Al2CrV3O12 (C2/m, monoclinic) by r2SCAN+U (remark: without LO-TO splitting) -> ω_max(Γ) 971 cm-1
Na2BiSbSe4 (Cm, monoclinic) by r²SCAN (remark: without LO-TO splitting) -> ω_max(Γ) 209 cm-1
RbLuYSbO6 (C2, monoclinic) by r2SCAN0 (remark: without LO-TO splitting) -> ω_max(Γ) 754 cm-1
RbAu2PO4 (I-42d, tetragonal) by r²SCAN (remark: without LO-TO splitting) -> ω_max(Γ) 1061 cm-1
Cs2Sn5Si3B16N16F24 (P1) by HSE (remark: without LO-TO splitting) -> ω_max(Γ) 1547 cm-1
coesite (silicon(IV) oxide) by r²SCAN (remark: without LO-TO splitting) -> ω_max(Γ) 1226 cm-1; vs measured: SiO2 (rutile (stishovite), P42/mnm): highest zone-centre phonon = 967 cm⁻¹ (Raman scattering)
Sn3GeS4 (R3, rhombohedral) by r2SCANh (remark: without LO-TO splitting) -> ω_max(Γ) 309 cm-1
Ca2CdZnTi4O12 (Pmmn, orthorhombic) by r2SCANh (remark: without LO-TO splitting) -> ω_max(Γ) 819 cm-1